Calculated properties

compound & symmetry & system & functional & result & expt. \\
\hline
LiCa9 & R-3m & - & DFT-r2SCAN & crystallographic density D$_{x}$ 1.47 g/cm³; cohesive energy per atom 1.99 eV/atom; DOS at the Fermi level 1.301 per eV per atom & - \\
LaNi2Al5 & Immm & - & DFT-r2SCAN & crystallographic density D$_{x}$ 4.78 g/cm³; decomposition energy (negative if stable) -33 meV per atom; cohesive energy per atom 4.54 eV/atom; DOS at the Fermi level 0.31 per eV per atom & - \\
YCo4Ni8 & I4/mmm & - & DFT-r2SCAN & crystallographic density D$_{x}$ 8.52 g/cm³; decomposition energy (negative if stable) 61 meV per atom; cohesive energy per atom 4.72 eV/atom; DOS at the Fermi level 0.87 per eV per atom & - \\
Ca$_{4}$Mn$_{3}$PtO$_{12}$ & P2$_{1}$/c & - & r2SCAN+U & crystallographic density D$_{x}$ 5.53 g/cm³; DOS at the Fermi level 0.113 per eV per atom & - \\
Mn5F12 & P312 & - & r2SCAN+U & crystallographic density D$_{x}$ 3.87 g/cm³; decomposition energy (negative if stable) 45 meV per atom & - \\
VTcB$_{2}$ & I4$_{1}$md & - & DFT-r2SCAN & crystallographic density D$_{x}$ 7.59 g/cm³; decomposition energy (negative if stable) -13 meV per atom; cohesive energy per atom 6.51 eV/atom; DOS at the Fermi level 0.43 per eV per atom & - \\
tantalum ditelluride & P2$_{1}$/m & - & r2SCAN+rVV10 & crystallographic density D$_{x}$ 8.94 g/cm³; decomposition energy (negative if stable) 35 meV per atom; cohesive energy per atom 4.84 eV/atom; DOS at the Fermi level 0.51 per eV per atom & TaTe2 (C2/m): density = 9.4 g/cm³ \\
VWO4 & P21212 & - & DFT-r2SCAN & crystallographic density D$_{x}$ 7.79 g/cm³; cohesive energy per atom 6.38 eV/atom; DOS at the Fermi level 0.11 per eV per atom & - \\
Co$_{3}$FeO$_{4}$ & P2$_{1}$ & - & r2SCAN+U & crystallographic density D$_{x}$ 5.11 g/cm³ & - \\
6H-SiC & P63mc & - & DFT-PBE & crystallographic density D$_{x}$ 3.17 g/cm³; decomposition energy (negative if stable) -204 meV per atom; cohesive energy per atom 6.41 eV/atom & density = 3.2 g/cm³ (α (6H)), cohesive energy = 6.34 eV per atom (6H) \\
Na$_{3}$W$_{2}$Mo$_{2}$O$_{13}$ & I4/mmm & - & DFT-r2SCAN & crystallographic density D$_{x}$ 5.66 g/cm³; cohesive energy per atom 5.59 eV/atom; DOS at the Fermi level 0.061 per eV per atom & - \\
CsCuTe & Cmcm & - & DFT-PBE & crystallographic density D$_{x}$ 4.19 g/cm³; decomposition energy (negative if stable) 55 meV per atom; cohesive energy per atom 2.76 eV/atom & - \\
Hf2Fe3Ge & P63/mmc & - & DFT-r2SCAN & crystallographic density D$_{x}$ 11.32 g/cm³; decomposition energy (negative if stable) 11 meV per atom; cohesive energy per atom 5.50 eV/atom; DOS at the Fermi level 0.36 per eV per atom & - \\
NiAs-type scandium monotelluride & - & - & DFT-r2SCAN & crystallographic density D$_{x}$ 5.58 g/cm³; cohesive energy per atom 4.49 eV/atom; DOS at the Fermi level 0.686 per eV per atom & density = 5.65 g/cm³ (hexagonal, 298 K) \\
α-PtO2 & P-3m1 & - & r2SCAN+rVV10 & crystallographic density D$_{x}$ 11.10 g/cm³; cohesive energy per atom 4.54 eV/atom & density = 10.2 g/cm³ \\
PdBi2 & I4/mmm & - & DFT-r2SCAN & crystallographic density D$_{x}$ 11.50 g/cm³; decomposition energy (negative if stable) 63 meV per atom; cohesive energy per atom 3.04 eV/atom; DOS at the Fermi level 0.43 per eV per atom & density = 11.87 g/cm³ (β, X-ray density) \\
cubic perovskite cesium tantalate & - & - & DFT-r2SCAN & crystallographic density D$_{x}$ 8.65 g/cm³; cohesive energy per atom 6.05 eV/atom & - \\
cyanuric chloride & C2/c & - & r2SCAN+rVV10 & crystallographic density D$_{x}$ 2.05 g/cm³; decomposition energy (negative if stable) 103 meV per atom; cohesive energy per atom 4.65 eV/atom & - \\
Na$_{2}$Mn$_{3}$Cl$_{8}$ & R$\bar{3}$m & - & DFT-PBE & crystallographic density D$_{x}$ 2.56 g/cm³; decomposition energy (negative if stable) 4 meV per atom; cohesive energy per atom 3.29 eV/atom & - \\
Hf7Ti2P & Cmcm & no spin & DFT-r2SCAN & crystallographic density D$_{x}$ 11.34 g/cm³; cohesive energy per atom 6.01 eV/atom; DOS at the Fermi level 1.169 per eV per atom & - \\
calcium tungstate & P2/c & - & r2SCAN+U & crystallographic density D$_{x}$ 6.24 g/cm³; decomposition energy (negative if stable) 26 meV per atom & CaWO4 (scheelite, I41/a): density = 6.115 g/cm³ (X-ray) \\
K$_{3}$Cu$_{8}$Se$_{6}$ & C2/m & - & DFT-PBE & crystallographic density D$_{x}$ 5.13 g/cm³; decomposition energy (negative if stable) 12 meV per atom; cohesive energy per atom 3.20 eV/atom; DOS at the Fermi level 0.34 per eV per atom & - \\
Lu$_{2}$Au$_{2}$In & P4$_{2}$/mnm & - & DFT-r2SCAN & crystallographic density D$_{x}$ 12.91 g/cm³; decomposition energy (negative if stable) -14 meV per atom; cohesive energy per atom 4.45 eV/atom; DOS at the Fermi level 0.50 per eV per atom & - \\
Fe$_{2}$F$_{7}$ & Imma & - & r2SCAN+U & crystallographic density D$_{x}$ 3.29 g/cm³; decomposition energy (negative if stable) 27 meV per atom & - \\
Pd$_{5}$Cu$_{10}$Sn$_{3}$ & I4mm & - & DFT-PBEsol & crystallographic density D$_{x}$ 9.98 g/cm³; DOS at the Fermi level 0.35 per eV per atom & - \\
ZrNb4O8 & P63/mmc & - & DFT-r2SCAN & crystallographic density D$_{x}$ 6.19 g/cm³; cohesive energy per atom 6.97 eV/atom & - \\
rock-salt barium oxide & Fm$\bar{3}$m & - & r2SCAN+rVV10 & crystallographic density D$_{x}$ 6.06 g/cm³; decomposition energy (negative if stable) -513 meV per atom; cohesive energy per atom 5.37 eV/atom & density = 5.992 g/cm³, cohesive energy = 5.04 eV per atom (with the zero-point motion left in, extrapolated to 0 K, from enthalpies of formation and atomisation) \\
ordered GeTe$_{0.5}$S$_{0.5}$ & Cm & - & DFT-PBE & crystallographic density D$_{x}$ 5.10 g/cm³; cohesive energy per atom 3.37 eV/atom & - \\
NaMgP & P4/nmm & - & DFT-PBE & crystallographic density D$_{x}$ 2.00 g/cm³; decomposition energy (negative if stable) -95 meV per atom; cohesive energy per atom 2.66 eV/atom & - \\
Ag6ZrF14 & C2/m & - & DFT-r2SCAN & crystallographic density D$_{x}$ 5.02 g/cm³; decomposition energy (negative if stable) 47 meV per atom; cohesive energy per atom 3.59 eV/atom & - \\
ordered AcZr$_{0.5}$Ti$_{0.5}$O$_{3}$ & P2$_{1}$/c & - & DFT-r2SCAN & crystallographic density D$_{x}$ 8.11 g/cm³; decomposition energy (negative if stable) 65 meV per atom; cohesive energy per atom 6.93 eV/atom; DOS at the Fermi level 0.04 per eV per atom & - \\
V$_{3}$Re$_{5}$B$_{4}$ & Amm2 & - & DFT-r2SCAN & crystallographic density D$_{x}$ 14.07 g/cm³; decomposition energy (negative if stable) 41 meV per atom; cohesive energy per atom 6.87 eV/atom; DOS at the Fermi level 0.63 per eV per atom & - \\